DFT results

PBE gives CdAg$_2$Au in #156 (remark: without LO-TO splitting) a maximum zone-center phonon frequency (no LO-TO splitting) of 153 cm-1. PET-OMat-S (machine-learned potential) gives BiInCu$_4$ in #187 (remark: without LO-TO splitting) a maximum zone-center phonon frequency (no LO-TO splitting) of 168 cm-1. In experiments on Si (Fd-3m), the highest zone-centre phonon is 520.9 cm⁻¹ (Raman). MACE-MPA-0 (machine-learned potential) gives Si (remark: without LO-TO splitting) a maximum zone-center phonon frequency (no LO-TO splitting) of 424 cm-1. PBE predicts that HfMoN2 in P-3m1 (remark: without LO-TO splitting) has a maximum zone-center phonon frequency (no LO-TO splitting) of 543 cm-1.